Calculated properties

crystal & symmetry & case & functional & remark & result & measured \\
\hline
TiTa$_{2}$AlC$_{2}$ & P6$_{3}$/mmc, No. 194 & with the lattice vectors of TiMo$_{2}$AlC$_{2}$ & rev-vdW-DF2 & - & near-Fermi-level density of states (DOS, window half-width ≈ 0.4 eV) 0.256 states/eV per atom & - \\
GdMnFeSi2 & I-4m2 & - & DFT-r2SCAN & doubtful & near-Fermi-level density of states (DOS, window half-width ≈ 0.4 eV) 0.425 states/eV per atom; electron spin polarization in an energy window around E$_{F}$ 18.91 %; ω$_{max}$(Γ) of the simulation cell 399.1 cm-1; maximum local spin moment 7.139 μ_B & - \\
BaY$_{3}$ & P4/mmm, No. 123 & - & DFT-r2SCAN & - & ΔH$_{f}$ 0.18 eV/atom & - \\
Si5C & P-6m2 & -2% uniaxial strain along [1-100] & DFT-PBEsol & - & atomic volume 16.3 Å3/atom & - \\
ordered WSi$_{0.75}$Ge$_{1.25}$ & Imm2, No. 44 & - & DFT-r2SCAN & - & distance from germanium to the furthest atom in its first coordination sphere 2.751 angstrom & - \\
Sr$_{2}$MgSb$_{2}$ & Cmc2$_{1}$, No. 36 & - & DFT-r2SCAN & - & ΔH$_{f}$ -1.13 eV/atom & - \\
Ti$_{2}$Ge & I4/mmm, No. 139 & - & r2SCAN+SOC & - & atomic volume 15.9 Å3/atom & - \\
MoCo2NiAl2 & I4mm & - & DFT-HSE06 & doubtful: it relaxed to a cell whose proportions differ from the given one's by over 8% & near-Fermi-level density of states (DOS, window half-width ≈ 0.4 eV) 0.274 states/eV per atom; electron spin polarization in an energy window around E$_{F}$ 2.41 %; maximum local spin moment 1.805 μ_B; excess enthalpy over a mechanical mixture of P4/mmm MoNi$_{3}$Al$_{2}$ and P4/mmm MoCo$_{3}$Al$_{2}$ -183.8 meV atom⁻¹ & - \\
Cd$_{2}$Zn$_{2}$S$_{3}$Se & Amm2, No. 38 & - & Stillinger-Weber (force field) & - & atomic volume 23.0 Å3/atom & - \\
beryllium monoxide & F$\bar{4}$3m, No. 216 & - & r2SCAN+D3(BJ) & - & atomic volume 6.9 Å3/atom & BeO (P63mc): volume 6.90 Å³/atom (diffraction) \\
MgIn2GeN4 & Pm & - & SevenNet-0 (machine-learned potential) & without LO-TO splitting & highest phonon wavenumber at q = 0 (without LO–TO splitting) 664 cm-1 & - \\
YZrBi & I4/mmm & - & DFT-r2SCAN & - & atomic volume 26.6 Å3/atom & - \\
Rh$_{5}$Sn$_{3}$ & Cmmm, No. 65 & - & DFT-HSE06 & - & near-Fermi-level density of states (DOS, window half-width ≈ 0.2 eV) 0.385 states/eV per atom & - \\
rhombohedral diantimony tritelluride & - & +1.6% strain along [1$\bar{1}$00], no Poisson relaxation & rVV10 & - & lowest zone-centre optic mode frequency (negative when imaginary) 42.60 cm-1 & - \\
ordered Mo$_{0.5}$W$_{0.5}$Al$_{2}$ & Cmmm, No. 65 & - & PBEsol+DMFT & - & largest long-lived d-shell local moment in the paramagnetic state 0.254 μ_B; max. d-shell μ$_{inst}$ 1.786 μ_B; quasiparticle mass enhancement 1/Z 1.078 & - \\
Zn$_{6}$TiO$_{8}$ & Fm$\bar{3}$m, No. 225 & -1.5% axial strain in the [111] direction & WC & - & total energy per atom referenced to zero strain 1.220 meV atom⁻¹; σ (uniaxial, tension positive) -2.607 GPa & - \\
Ta2BeNb3 & R-3m & - & DFT-PBEsol & - & near-Fermi-level density of states (DOS, window half-width ≈ 0.2 eV) 0.913 states/eV per atom; G$_{VRH}$ 53.32 GPa; VRH-averaged elastic modulus E 145.7 GPa; elastic stiffness constant C$_{11}$ 261.7 GPa; elastic stiffness constant C$_{12}$ 143.6 GPa; elastic stiffness constant C$_{13}$ 140.0 GPa & - \\
Sr$_{4}$Au$_{2}$N & I4/mmm, No. 139 & - & DFT-PBEsol & - & lowest zone-centre optic mode frequency (negative when imaginary) 39.98 cm-1 & - \\
Sn$_{2}$TiS$_{3}$Se$_{3}$ & P3m1, No. 156 & - & r2SCAN+D3(BJ) & - & cell parameter a 3.663 angstrom; length of lattice vector c 18.07 angstrom; crystal density 4.890 g/cc; average nearest-neighbor distance 2.571 angstrom & - \\
anhydrite (anhydrous calcium sulfate) & - & +1.6% axial strain in the [100] direction & PET-OMat-S (machine-learned potential) & - & lattice thermal conductivity (κ$_{xx}$ + κ$_{yy}$ + κ$_{zz}$)/3 at room temperature 4.116 W/m-K; isotopically pure lattice thermal conductivity κ$_{pure}$ at room temperature, averaged over x, y and z 4.148 W/m-K & CaSO4 (anhydrite, Cmcm): thermal conductivity 4.76 W/(m K) (polycrystal, 298 K, mineral aggregate, average over orientations) \\
Ba$_{3}$LaY$_{3}$O$_{9}$ & R3, No. 146 & - & DFT-HSE06 & - & computed E$_{g}$^dir 4.989 eV & - \\
Al$_{4}$Sb$_{3}$Se & Pmm2, No. 25 & with the lattice vectors of Sc$_{4}$Sb$_{3}$Se & DFT-r2SCAN & - & lowest zone-centre optic mode frequency (negative when imaginary) -98.28 cm-1 & - \\
lithium niobate-type magnesium titanium trioxide & - & +1% axial strain in the [11$\bar{2}$0] direction & DFT-r2SCAN & without LO-TO splitting & highest phonon wavenumber at q = 0 (without LO–TO splitting) 793 cm-1 & unstrained MgTiO3 (R-3): highest zone-centre phonon 714 cm⁻¹ (powder, 293 K, Raman spectroscopy) \\
HfZr$_{2}$TiO$_{8}$ & I$\bar{4}$2m, No. 121 & -1% (001) biaxial strain & DFT-HSE06 & - & computed E$_{g}$^dir 5.476 eV; total energy per atom referenced to zero strain 3.723 meV atom⁻¹; average in-plane normal stress (+ tensile, − compressive) -5.526 GPa & - \\